Benchmark for KBe2B2O4(BO3) (Pmn21)

Volume: lab: 11.23 Å³/atom (293 K, diffraction) | calculated: r²SCAN 11.21 Å³/atom